First-principles data

Compound & Symmetry & System & Functional & Remark & Result & experimental value \\
\hline
monoclinic Al$_{6}$ZnSiN$_{8}$ & Pm, No. 6 & Zn$_{\mathrm{N}}$[0] defect (site 5 of 6), 32-atom host supercell, chemical potentials taken from the elemental phases & MACE-MPA-0+D3(BJ) (machine-learned potential) & - & E$_{form}$ 8.7 eV & - \\
tetragonal ZnNiMn$_{2}$ (110) surface & P4/mmm, No. 123 & thickness t = 6.1 Å & DFT-PBE & doubtful: it includes the strain energy of another functional's geometry & surface energy σ 1.9 J/m^2 & - \\
tetragonal MgSrF$_{4}$ & P4/mmm, No. 123 & - & DFT-r2SCAN & - & volume 13 Å3/atom & MgSrF4 (P21): volume 13.20 Å³/atom (150 K, diffraction) \\
monoclinic Ti$_{2}$ZrHfO$_{8}$ & P2, No. 3 & - & AM05 & - & calculated energy gap 2.8 eV & - \\